First-principles data

Task: estimate the PBE result for a neutral vacant Se site (Va_Se) in tetragonal ZrOSe in #129 (24-atom cell).
Answer: calculated width of the largest electronic gap close to EF 0.856 eV and calculated HOMO-LUMO gap 0.048 eV

Task: estimate the HSE06 result for a neutral vacant S site (Va_S) in a sheet of MoSTe (under +1% of biaxial strain in its plane, 36-atom cell).
Answer: calculated width of the largest electronic gap close to EF 0.899 eV and calculated HOMO-LUMO gap 0.899 eV

Q: What does SCAN give for monoclinic CdHg₂Zn₃Se₆ in #8?
A: The calculated width of the largest electronic gap close to EF is 0.309 eV and the calculated HOMO-LUMO gap is 0.309 eV.

Task: estimate the rSCAN result for Si replacing N (Si_N) (next to 3 In and 3 Sc) in trigonal Sc₂InN₃ in #164 (1 in 12).
Answer: calculated width of the largest electronic gap close to EF 0.273 eV and calculated HOMO-LUMO gap 0.000 eV

Q: What does TASK give for orthorhombic GaAl₃P₃As in #25?
A: The calculated width of the largest electronic gap close to EF is 2.333 eV and the calculated HOMO-LUMO gap is 2.333 eV.

When GaAs (F-43m) is measured, the band gap is 1.43 eV (zincblende).
Task: estimate the SCAN result for zinc-blende GaAs in #216.
Answer: calculated width of the largest electronic gap close to EF 0.656 eV and calculated HOMO-LUMO gap 0.656 eV

Experiment gives Si0.5Ge0.5 (alloy, amorphous) an optical gap of 1.45 eV (film, hydrogenated a-Si,Ge:H, about 50 at.% Ge, glow discharge, Tauc plot).
Task: estimate the GFN1-xTB (tight binding) result for triclinic SiGe in #1.
Answer: calculated width of the largest electronic gap close to EF 0.352 eV and calculated HOMO-LUMO gap 0.352 eV

Task: estimate the HSE06 result for a neutral Sn-on-Si antisite (site 1 of 4) in SnGeSi4N8 in Pm (28-atom cell).
Answer: calculated width of the largest electronic gap close to EF 4.126 eV and calculated HOMO-LUMO gap 4.126 eV

In experiments on undoped SrTe (Fm-3m), the smallest direct gap is 3.6 eV (optical spectroscopy).
Task: estimate the LDA result for Ba substituting for Sr in rock-salt SrTe in Fm-3m (1 in 16).
Answer: calculated width of the largest electronic gap close to EF 1.988 eV and calculated HOMO-LUMO gap 1.988 eV

Task: estimate the r2SCAN result for Al replacing Cd (Al_Cd) in trigonal CdZn₂S₂Se in #156 (1 in 4).
Answer: calculated width of the largest electronic gap close to EF 1.712 eV and calculated HOMO-LUMO gap 0.000 eV

Experiment gives undoped CuAl0.5Ga0.5O2 (alloy, R-3m) a band gap of 2.84 eV (optical absorption).
Q: What does B3LYP give for a neutral Al-on-Cu antisite defect (Al_Cu) in trigonal Cu₂GaAlO₄ in #164 (under -1.2% of biaxial strain in the (0001) plane, 32-atom cell)?
A: The calculated width of the largest electronic gap close to EF is 1.095 eV and the calculated HOMO-LUMO gap is 0.794 eV.

In the lab, ZrSiO4 (I41/amd) shows a band gap of 7.1 eV (estimate from synchrotron-excited luminescence spectra).
Task: estimate the HSE06@PBE result for scheelite-type ZrSiO₄.
Answer: calculated width of the largest electronic gap close to EF 6.300 eV and calculated HOMO-LUMO gap 6.300 eV